DFT results

CdAg2SiS4 (Pmn2_1, orthorhombic), (010) in-plane biaxial strain of -1.2% by DFT-LDA → calculated energy gap 0.88 eV [experimental value: unstrained CdAg2SiS4 (Pmn21): band gap = 2.56 eV (powder, diffuse reflectance)]